We ran DFT (r2SCAN) on Na3AuO2 (space group P4_2/mnm) and found that its calculated band gap is 2.05 eV.
We ran DFT (r2SCAN) on olivine-type Tm2ZnS4 (remark: 4f levels left out) and found that its calculated band gap is 2.78 eV. Experiment gives it a band gap of 3.6 eV (olivine type).
When TlLuSe2 (space group R-3m) is calculated with r2SCAN+rVV10, the calculated band gap is 1.20 eV.
We ran DFT (r2SCAN) on ordered Sn0.5Ge0.5F3 (space group Fm-3m) and found that its calculated band gap is 4.14 eV.
We ran DFT (r2SCAN) on BiInGeO5 (space group C2/c) and found that its calculated band gap is 3.23 eV.
When Bi3AlO6 (space group Cmc21) is calculated with DFT (r2SCAN), the calculated band gap is 3.05 eV.
We ran DFT (r2SCAN) on Zr2Sb (space group I4/mmm) and found that its calculated band gap is 0.00 eV.
When Ti9O17 (space group P-1) is calculated with r2SCAN+U, the calculated band gap is 0.61 eV.
We ran DFT (r2SCAN) on KLiBeF4 (space group P63) and found that its calculated band gap is 7.81 eV.
We ran r2SCAN+U on double perovskite bismuth nickel manganese oxide (space group P2_1/c) and found that its calculated band gap is 1.10 eV.
We ran DFT (r2SCAN) on RbZn4P3 (space group P4/mmm) and found that its calculated band gap is 0.48 eV.
We ran r2SCAN+rVV10 on Ir(SO4)2 (space group C2/m) and found that its calculated band gap is 0.24 eV.
When hexagonal BaBr2 (space group P-62m) is calculated with r2SCAN+rVV10, the calculated band gap is 4.25 eV.
We ran r2SCAN+U on Cs2CoSiO4 (space group Cmc2_1) and found that its calculated band gap is 3.58 eV.
We ran r2SCAN+U on Ca2ScMoO6 (space group P2_1/c) and found that its calculated band gap is 0.76 eV.
We ran DFT (r2SCAN) on InP4N7 (space group Pmn2_1) and found that its calculated band gap is 3.23 eV.
When K2NaGaAs2 (space group Ibam) is calculated with r2SCAN+rVV10, the calculated band gap is 1.44 eV.
When LiGeBO4 (space group I-4) is calculated with DFT (r2SCAN), the calculated band gap is 5.51 eV.
We ran DFT (r2SCAN) on Zn2Sc2O5 (space group R3m) and found that its calculated band gap is 3.04 eV.
We ran DFT (r2SCAN) on Ti3O (space group P-31c) and found that its calculated band gap is 0.00 eV.
We ran r2SCAN+rVV10 on aluminium thiophosphate (space group P222) and found that its calculated band gap is 2.86 eV.
When MgNb4O10 (space group P1) is calculated with DFT (r2SCAN), the calculated band gap is 0.56 eV.
We ran r2SCAN+rVV10 on KLaGeS4 (space group P2_1) and found that its calculated band gap is 2.73 eV. In the lab, KLaGeS4 (P21) shows a band gap of 3.34 eV.
We ran r2SCAN+rVV10 on Ba2P7I (space group P2_1/m) and found that its calculated band gap is 1.85 eV.
When K3Al2As3 (space group P2_1/m) is calculated with r2SCAN+rVV10, the calculated band gap is 1.81 eV.
When Sc2Se2S (space group Immm) is calculated with DFT (r2SCAN), the calculated band gap is 0.74 eV.
When BaYInO4 (space group P2_1/c) is calculated with DFT (r2SCAN), the calculated band gap is 3.29 eV.
When CuCrTeO6 (space group P4_2nm) is calculated with DFT (r2SCAN), the calculated band gap is 0.00 eV.
We ran DFT (r2SCAN) on RbSr(CO3)F (space group P-6m2) and found that its calculated band gap is 4.77 eV.
When barium cerium oxide (space group Imma) is calculated with DFT (r2SCAN), the calculated band gap is 2.50 eV. Experiment gives BaCeO3 (Pnma) an optical gap of 3.1 eV (powder, onset of absorption edge, air-annealed, optical transmission).
When CoZr6Cl15 (space group Im-3m) is calculated with DFT (r2SCAN), the calculated band gap is 1.34 eV.
We ran r2SCAN+U on BaVSi2O7 (space group Cmcm) and found that its calculated band gap is 2.77 eV.